Mg2AuGaSe4 (space group I-42m)
functional: PET-MAD-S 1.6 (machine-learned potential)
volume per atom: 25.3 Å^3/atom

Ca4Zn2N2BiSb (space group P4/mmm)
functional: r²SCAN
volume per atom: 20.5 Å^3/atom

orthorhombic CuSn2Te3 (space group Immm), [100] axis strained uniaxially by +1.2%
functional: r²SCAN
volume per atom: 27.8 Å^3/atom

C23H25NO4 (space group P-1), at 2 GPa
functional: r²SCAN+D3(BJ)
volume per atom: 8.2 Å^3/atom
lab value: C23H25NO4 (P-1) at ambient pressure: volume = 9.66 Å³/atom (173 K, diffraction)